First-principles data

Formula  Symmetry  System  Functional  Remark  Result  measured
Ti3InO  Cmcm  at 3 GPa  r2SCAN meta-GGA  -  V/N 14.6 Å^3/atom  -
BaMn2Ge2  I4/mmm  +2% biaxial strain parallel to (001), zero out-of-plane strain  PBEsol+DMFT  -  largest paramagnetic-state d-shell local moment at long times 2.634 μ_B; max. instantaneous d moment 3.058 μ_B  -
pyrochlore scandium disilicate  -  -  optB88-vdW  -  calculated smallest valence-to-conduction band gap at the same k-point 3.847 eV  -
Cs2K4I5Br  Amm2  shear strain of +5.4% between the [001] and [010] directions  MS2  -  calculated E_g 4.41 eV  -
cadmium orthogermanate (Cd2GeO4)  Pbam  -  SevenNet-l3i5 (machine-learned potential)  -  compression modulus 152 GPa  -
C20H12As4S4  C2/c  -  rVV10  -  calculated smallest valence-to-conduction band gap at the same k-point 1.007 eV  -
Ti2NbSiGe5  C2  at 2 GPa  HSE03  -  V/N 15.3 Å^3/atom  -
Sc3O  R-3c  -  HSE06 hybrid DFT  -  mean density of states in a window of roughly ±0.2 eV centred on E_F 0.736 states/eV per atom  -
Ti2Pd5Cu  I4/mmm  -  r2SCAN meta-GGA  -  net spin moment 0.15 Bohr magnetons per atom  -
ZrCu4Cd  F-43m  -  MACE-MPA-0 (machine-learned potential)  -  formation energy per atom -0.15 eV/atom  -
Ga2Al4N3P3  P3m1  -  GAM  -  V/N 15.5 Å^3/atom  -
CaAu4In2  I4/mmm  -3% biaxial strain in the (100) plane  r2SCAN meta-GGA  -  c-axis lattice parameter 5.592 angstrom; crystallographic density D_x 12.45 g cm⁻³; mean nearest-neighbor separation 2.806 angstrom; shortest Au–neighbor distance in the first coordination shell 2.768 angstrom; strain perpendicular to the (100) plane 3.144 %  -
Na2PbF2I4  I4/mmm  -  HSE06 hybrid DFT  -  V/N 32.3 Å^3/atom  -
C2F6Te  P21/m  -  optB88-vdW  doubtful: it includes the strain energy of another functional's geometry  formation energy per atom -1.22 eV/atom  -
RhRu6Pt  P-6m2  -  PET-OMat-S (machine-learned potential)  -  modulus of rigidity (Hill average) 140.5 GPa; E_Hill 361.7 GPa; C11 482.6 GPa; C12 171.0 GPa; C13 176.4 GPa; C33 544.8 GPa  -
rhombohedral BiAlO3  R3c  uniaxial [11-20] strain of -1.2%  PET-MAD-S 1.6 (machine-learned potential)  -  V/N 11.0 Å^3/atom  -
C28H14Cl2N4  P-1  +0.75% (001) biaxial strain  CAM-B3LYP  doubtful: the k-mesh, or the interpolation on it, may be too coarse  calculated E_g 1.70 eV  -
Ti2PtPdGa2  P-6m2  -  DFT (PBEsol)  -  formation energy per atom -0.78 eV/atom  -
Cd3SiO  Imma  -  MACE-MPA-0 (machine-learned potential)  -  V/N 18.8 Å^3/atom  -
WV2C  Cmcm  -  MACE-MPA-0 (machine-learned potential)  without LO-TO splitting  highest phonon wavenumber at q = 0 (without LO–TO splitting) 399 1/cm  -
anatase TiO2  I41/amd  -1% uniaxial strain along [100]  rigid-ion Morse (force field)  -  V/N 11.4 Å^3/atom  unstrained TiO2 (I41/amd): volume = 11.36 Å³/atom (diffraction)
Ba2MoWO6  Fm-3m  -  DFT (PBEsol)  -  mean density of states in a window of roughly ±0.2 eV centred on E_F 0.357 states/eV per atom; spin polarisation of the electronic states near the Fermi level 8.67 %; largest atomic spin magnetic moment 0.468 μ_B  -
InB4P3Sb2  R3m  -  r²SCAN+rVV10  -  mean density of states in a window of roughly ±0.2 eV centred on E_F 0.061 states/eV per atom  -
Ni12AlSi3  P4/mmm  +4.5% uniaxial strain along [001]  r2SCAN meta-GGA  -  average strain perpendicular to the loading direction -1.389 %  -